Simulation summary

At the r2SCAN+U level, LiMn2P3O10 (No. 11) shows a maximum local moment m_max of 4.25 μB, a μ_0M_s of 0.00 T and an energy of the lowest non-ferromagnetic order relative to the ferromagnetic state of -5 meV per magnetic atom.

At the r2SCAN+rVV10 level, Ba2Al (No. 12) shows a maximum local moment m_max of 0.12 μB, a μ_0M_s of 0.06 T and a magnitude of the spin polarisation of the Fermi-level density of states of 53 %.

At the r2SCAN+U level, Sr2Co(SO3)3 (P-1) shows a maximum local moment m_max of 2.59 μB, a μ_0M_s of 0.00 T and an energy of the lowest non-ferromagnetic order relative to the ferromagnetic state of -1 meV per magnetic atom.

At the r²SCAN level, AlVO3 (No. 148) (remark: the magnetic order is undecided) shows a maximum local moment m_max of 1.46 μB and a μ_0M_s of 0.00 T.

At the r2SCAN+U level, SrCaMn(PO4)2 (No. 2) shows a maximum local moment m_max of 4.14 μB, a μ_0M_s of 0.00 T and an energy of the lowest non-ferromagnetic order relative to the ferromagnetic state of -4 meV per magnetic atom.

At the r2SCAN+U level, Ni4B2S6O25 (P-3) (remark: the magnetic order is undecided) shows a maximum local moment m_max of 1.74 μB, a μ_0M_s of 0.23 T and an energy of the lowest non-ferromagnetic order relative to the ferromagnetic state of 0.0 meV per magnetic atom.

At the r2SCAN+U level, Li2Ni3F8 (No. 12) (remark: the magnetic order is undecided) shows a maximum local moment m_max of 1.75 μB, a μ_0M_s of 0.48 T and an energy of the lowest non-ferromagnetic order relative to the ferromagnetic state of 0.0 meV per magnetic atom.

According to r²SCAN, Sc6Sn2O (No. 225) has a maximum local moment m_max of 0.34 μB, a μ_0M_s of 0.29 T, a magnitude of the spin polarisation of the Fermi-level density of states of 23 % and an energy of the lowest non-ferromagnetic order relative to the ferromagnetic state of 11 meV per magnetic atom.

At the r²SCAN level, Ac6IrO12 (No. 148) shows a maximum local moment m_max of 1.22 μB, a μ_0M_s of 0.00 T and an energy of the lowest non-ferromagnetic order relative to the ferromagnetic state of -2 meV per magnetic atom.

According to r2SCAN+U, inverse spinel NiGa2O4 (No. 74) has a maximum local moment m_max of 1.69 μB, a μ_0M_s of 0.00 T and an energy of the lowest non-ferromagnetic order relative to the ferromagnetic state of -6 meV per magnetic atom.

According to r²SCAN, La5Pb3C (P63/mcm) (remark: the magnetic order is undecided) has a maximum local moment m_max of 0.13 μB, a μ_0M_s of 0.05 T and a magnitude of the spin polarisation of the Fermi-level density of states of 45 %.

At the r²SCAN level, CoNiGa2 (P4/mmm) shows a maximum local moment m_max of 0.90 μB, a μ_0M_s of 0.21 T, a magnitude of the spin polarisation of the Fermi-level density of states of 7 % and an energy of the lowest non-ferromagnetic order relative to the ferromagnetic state of 23 meV per magnetic atom.

According to r2SCAN+rVV10, CaNi3 (No. 166) (remark: the magnetic order is undecided) has a maximum local moment m_max of 0.50 μB, a μ_0M_s of 0.21 T, a magnitude of the spin polarisation of the Fermi-level density of states of 52 % and an energy of the lowest non-ferromagnetic order relative to the ferromagnetic state of 2 meV per magnetic atom.

At the r²SCAN level, TiCo4Ga3 (No. 166) shows a maximum local moment m_max of 1.02 μB, a μ_0M_s of 0.00 T, a magnitude of the spin polarisation of the Fermi-level density of states of 0.00 % and an energy of the lowest non-ferromagnetic order relative to the ferromagnetic state of -33 meV per magnetic atom.

At the r²SCAN level, Cs2MnTe2 (No. 72) shows a maximum local moment m_max of 4.35 μB, a μ_0M_s of 0.00 T and an energy of the lowest non-ferromagnetic order relative to the ferromagnetic state of -86 meV per magnetic atom.

When MnSn2 (I4/mcm) is measured, the ordered moment is 2.33 μB (for Mn, neutron diffraction). At the r²SCAN level, MnSn2 (No. 140) shows a maximum local moment m_max of 3.60 μB, a μ_0M_s of 0.00 T, a magnitude of the spin polarisation of the Fermi-level density of states of 0.00 % and an energy of the lowest non-ferromagnetic order relative to the ferromagnetic state of -74 meV per magnetic atom.

At the r²SCAN level, Fe2Ge3 (No. 167) shows a maximum local moment m_max of 1.85 μB, a μ_0M_s of 0.00 T, a magnitude of the spin polarisation of the Fermi-level density of states of 0.00 % and an energy of the lowest non-ferromagnetic order relative to the ferromagnetic state of -92 meV per magnetic atom.

According to r²SCAN, RuSb3O7 (No. 5) has a maximum local moment m_max of 0.68 μB, a μ_0M_s of 0.00 T and an energy of the lowest non-ferromagnetic order relative to the ferromagnetic state of -20 meV per magnetic atom.

According to r2SCAN+U+rVV10, MnInBr3 (No. 62) has a maximum local moment m_max of 4.52 μB, a μ_0M_s of 0.00 T and an energy of the lowest non-ferromagnetic order relative to the ferromagnetic state of -1 meV per magnetic atom.

At the r2SCAN+rVV10 level, Ti3Pt (Pm-3n) (remark: the magnetic order is undecided) shows a maximum local moment m_max of 0.41 μB, a μ_0M_s of 0.09 T, a magnitude of the spin polarisation of the Fermi-level density of states of 3 % and an energy of the lowest non-ferromagnetic order relative to the ferromagnetic state of -9 meV per magnetic atom.

According to r2SCAN+U, NiMnSb2O6 (No. 15) has a maximum local moment m_max of 2.75 μB, a μ_0M_s of 0.49 T and an energy of the lowest non-ferromagnetic order relative to the ferromagnetic state of 6 meV per magnetic atom.

At the r²SCAN level, TiW (Fd-3m) shows a maximum local moment m_max of 0.68 μB, a μ_0M_s of 0.32 T, a magnitude of the spin polarisation of the Fermi-level density of states of 24 % and an energy of the lowest non-ferromagnetic order relative to the ferromagnetic state of 10 meV per magnetic atom.

At the r²SCAN level, ScCrVSe4 (No. 8) shows a maximum local moment m_max of 2.88 μB, a μ_0M_s of 0.00 T and an energy of the lowest non-ferromagnetic order relative to the ferromagnetic state of -23 meV per magnetic atom.

At the r2SCAN+rVV10 level, TiVSnC (No. 186) (remark: the magnetic order is undecided) shows a maximum local moment m_max of 0.44 μB, a μ_0M_s of 0.00 T, a magnitude of the spin polarisation of the Fermi-level density of states of 0.00 % and an energy of the lowest non-ferromagnetic order relative to the ferromagnetic state of -1 meV per magnetic atom.